formula	symmetry	case	experiment	functional	remark	result
tetragonal MoCoPd₂	#123	-	-	MACE-MPA-0 (machine-learned potential)	without LO-TO splitting	top zone-centre optical mode 225 1/cm
tetragonal Rh₆CuNiGa₈	#139	-	-	N12	doubtful: it includes the strain energy of another functional's geometry	ΔE_f -0.69 eV atom⁻¹
orthorhombic Co₂Cu₄AgMg	#25	-	-	PBEsol	-	average DOS within approximately ±0.2 eV of the Fermi level 0.882 states/eV per atom; spin polarisation near the Fermi level -61.76 %; largest atomic spin magnetic moment 1.459 μB
cubic WO₃	-	at 5 GPa	WO3 (P21/c) at ambient pressure: band gap 2.72 eV	HSE06	-	theoretical VBM–CBM gap 1.73 eV
monoclinic GeSeS	#10	-	GeSeS (α): density 4 g/cm³	r2SCAN	-	volumetric mass density 4.301 g/cm^3; average nearest-neighbor distance 2.405 Å; lattice parameter along the a axis 5.247 Å; lattice parameter b 4.016 Å; c 6.747 Å; β angle of the conventional unit cell 94.15 degrees
rhombohedral CaZn₃Se₃Te	#160	-	-	PET-OMAD-S (machine-learned potential)	-	ΔE_f -0.80 eV atom⁻¹
tetragonal Li₄TiS₄	#121	-	-	DD-RSH-CAM	-	theoretical E_g^dir 4.935 eV
monoclinic ScBiO₃	#9	-	-	HSEsol	-	theoretical VBM–CBM gap 3.70 eV
tetragonal Sc₅GaTe₄	#87	at 0.5 GPa	-	BEEF-vdW	-	volume per atom 25.1 Å³ per atom
tetragonal CoGaAl	#131	+3% uniaxial strain along [001]	-	r2SCAN	-	average DOS within approximately ±0.2 eV of the Fermi level 0.483 states/eV per atom; strain energy 11.35 meV/atom; uniaxial stress σ (positive in tension) 8.125 GPa
trigonal CaBeNH	#156	-	-	HSE06	-	theoretical E_g^dir 3.670 eV; arithmetic mean of the Voigt and Reuss shear moduli 52.17 GPa; isotropic Young's modulus in the Voigt–Reuss–Hill (VRH) scheme 130.8 GPa; elastic stiffness constant C11 182.0 GPa; elastic stiffness constant C12 104.9 GPa; elastic stiffness constant C13 47.92 GPa
FeAl	Pm-3m	+0.8% biaxial strain in the (111) plane	unstrained FeAl (Pm-3m): volume 12.32 Å³/atom (diffraction)	rev-vdW-DF2	-	volume per atom 11.8 Å³ per atom